r2SCAN predicts that a (101)-oriented tetragonal WSi surface (P4/nmm, #129) has a surface energy of 2.71 J/m2. r2SCAN gives orthorhombic Lu2Ba3O6 (Cmce, #64) a density of 7.20 g/cm³, an energy above competing phases of 16 meV/atom and a cohesive energy of 6.16 eV/atom. r2SCAN gives tetragonal Ni2Sc5Sb (I4/mcm, #140) a calculated band gap of 0.00 eV. r2SCAN gives rhombohedral IrNiF6 (R-3, #148) a volume of 12.0 Å³/atom. r2SCAN+U gives rhombohedral GaFeO3 (R-3, #148) a largest atomic moment of 3.96 μB, a magnetisation of 0.00 T and a lead of parallel spins over the best other order of -14.5 meV per magnetic atom. Measurements on GaFeO3 (Pna21) find an ordered moment of 4.5 μB (for Fe, Fe2 site). Measurements on GaFeO3 (orthorhombic Pc2_1n, Pna21) find a saturation moment per atom of 0.09 μB (ceramic, 5 K, vibrating sample magnetometry). r2SCAN predicts that the (13-3) surface of GaAl2P3 (Cc) has a surface energy of 1.00 J/m2. HSE06 predicts that NaLa5Mg4W4O24 (Cm) has a calculated band gap of 4.60 eV. r2SCAN predicts that hexagonal AlPdTb has a resistivity at 300 K of a square wire 8 nm wide in r2SCAN, with any correction for spin-orbit coupling of 28.3 μΩ cm, a Drude lifetime of the electrons at 300 K in r2SCAN, with any correction for spin-orbit coupling of 8.7 fs, a phonon-limited resistivity at 77 K by Ziman's formula of 7.14 μΩ cm, a plasma energy in r2SCAN, with any correction for spin-orbit coupling of 3.83 eV, a rise of the phonon-limited resistivity with temperature at 300 K in r2SCAN, with any correction for spin-orbit coupling of 0.354 % per K and a ratio of the highest to the lowest resistivity by direction in r2SCAN, with any correction for spin-orbit coupling of 2.59. HSE06 predicts that orthorhombic TlSm2Te (Cmcm, #63) has a volume of 30.1 Å³/atom. r2SCAN gives a (131)-oriented orthorhombic Ga2Co3Ge surface (Cmmm, #65) a surface energy of 1.34 J/m2. r2SCAN gives a (311)-oriented cubic Mg6GeO8 surface (Fm-3m, #225) (remark: may be polar) a surface energy of 2.16 J/m2. r2SCAN gives hexagonal V5Si3N (P63/mcm, #193) a spin polarisation of the current, negative for the minority spin of 0.00 %, a lowest plasma frequency of any direction of 2.70 eV, a highest plasma frequency of any direction of 3.04 eV, a resistivity times mean free path of 15.6 10⁻¹⁶ Ω m², a resistivity times mean free path, along the best axis of 13.3 10⁻¹⁶ Ω m² and a resistivity times mean free path, along the worst axis of 17.0 10⁻¹⁶ Ω m².